Computed values

crystal & symmetry & case & measured & method & remark & top optical phonon [cm-1] \\
\hline
Cu8NiRu3 & #164 & constrained to the Co3NiCu8 lattice & - & PBEsol & without LO-TO splitting & 327 \\
SnSiO4 & I-4 & - & - & r2SCAN & without LO-TO splitting & 970 \\
MgRb2Se4Sn & #82 & - & - & PBEsol & without LO-TO splitting & 300 \\
NaOSbSr2 & #123 & - & - & MACE-MPA-0 (machine-learned potential) & without LO-TO splitting & 274 \\
RhCu2 & P-3m1 & - & - & BEEF-vdW & without LO-TO splitting & 224 \\
Sn3VS7Te & P3m1 & - & - & rVV10 & without LO-TO splitting & 338 \\
Ga2GeS & R-3m & on the lattice of Sc2GeS & - & PBEsol & without LO-TO splitting & 176 \\
Be2Zn3S3Te2 & R3m & - & - & r2SCAN & without LO-TO splitting & 595 \\
Ca2STe & R3m & - & - & PBEsol & without LO-TO splitting & 255 \\
Y3GaC & Pm-3m & - & - & PET-OMat-S (machine-learned potential) & without LO-TO splitting & 334 \\
NaLa2TaO6 & P21/c & - & - & PBEsol & without LO-TO splitting & 725 \\
tungsten pentafluoride (WF5) & #15 & +1.2% (001) biaxial strain & unstrained WF5 (C2/m): highest zone-centre phonon = 751 cm⁻¹ (powder, 295 K, ATR infrared spectroscopy) & r²SCAN+rVV10 & without LO-TO splitting & 728 \\